DFT results

lutetium-doped wurtzite GaN (8.33% of cation sites), (0001) film, biaxial strain ε = -2%, one quasi-random cation arrangement in a Ga44Lu4N48 cell by DFT-LDA (remark: not checked against measurements) -> cell parameter a 3.131 Å, cell length c 5.236 Å
wurtzite-structure Al0.75Sc0.25N containing 8.33 at.% calcium and 8.33 at.% titanium relative to total cations, 0 GPa, Al28Sc12Ti4Ca4N48 quasirandom supercell, single configuration by r²SCAN+rVV10 (remark: not checked against measurements) -> cell parameter a 3.304 Å, cell length c 5.012 Å
Dy-substituted polar orthorhombic ZrO2 with Dy on 6.25% of cation sites and 1.56% of the O sites vacant to compensate it, 0 GPa, Zr30Dy2O63 quasirandom supercell, single configuration by DFT-LDA (remark: not checked against measurements) -> cell parameter a 5.223 Å, b-axis lattice parameter 5.032 Å, cell length c 5.060 Å
Sc2Pt3Si2 (Pbam), with b the longest axis and c the shortest by r2SCAN meta-GGA -> unit-cell edge length a 6.381 Å, unit-cell parameter b 8.683 Å, cell length c 4.051 Å; vs observed: a = 6.349, b = 8.68, c = 4.032 Å (298 K, diffraction, on the paper's own axes)